{"compound": "tetragonal Li3 O4 Ta1", "space_group": "I-42m", "method": "r2SCAN+D3(BJ)", "one-third of the trace of the high-frequency dielectric tensor": 2.955, "static refractive index n(0) averaged over directions": 1.719, "birefringence (n_e − n_o)": -0.013}
{"compound": "tetragonal Hf1 Ru1 Zn1 Zr1", "space_group": "I4/mmm", "method": "HSE06", "remark": "without LO-TO splitting", "highest Γ-point phonon frequency [cm⁻¹]": 234}
{"compound": "orthorhombic Ge1 Si4 Sn3", "space_group": "Pmm2", "system": "biaxial ε_∥ = +1.6%, (010) plane", "method": "r²SCAN", "volume per atom [Å3/atom]": 26.1}
{"compound": "rhombohedral Ag1 In2 Sc3 Se8", "space_group": "R3m", "method": "GGA-PBEsol", "volume per atom [Å3/atom]": 25.0}
{"compound": "tetragonal Cs2 H4 Mg1", "space_group": "I4/mmm", "system": "biaxial ε_∥ = +2.4%, (100) plane", "method": "GGA-PBEsol", "static dielectric constant": 9.2}
{"compound": "hexagonal C1 Rh1 V2", "space_group": "P6_3/mmc", "method": "r²SCAN", "300 K lattice-scattering resistivity in the basal plane [μΩ·cm]": 20.84, "phonon-limited electrical resistivity ρ_c at 300 K [μΩ·cm]": 31.94, "electron-phonon coupling parameter": 0.441, "electron mean free path (EMFP) at 300 K [nm]": 4.631}
{"compound": "orthorhombic Al1 As3 Ga2 In1 Sb1", "space_group": "Amm2", "system": "biaxial ε_∥ = +1.5%, (001) plane", "method": "PET-MAD-S 1.6 (machine-learned potential)", "volume per atom [Å3/atom]": 26.1}
{"compound": "orthorhombic Ag1 Ga1 S1 Se1", "space_group": "I2_12_12_1", "method": "CAM-B3LYP", "calculated band gap [eV]": 4.43, "expt.": "Ag1 Ga1 S1 Se1 (alloy, I-42d): band gap = 2.33 eV (nanostructure, UV-vis absorption edge extrapolation)"}